DFT results

According to vdW-DF3-opt1, In2Si2O7 (space group C2/m) has a volume of 12 Å³ per atom. Experiment gives it a volume of 11.89 Å³/atom (300 K, diffraction).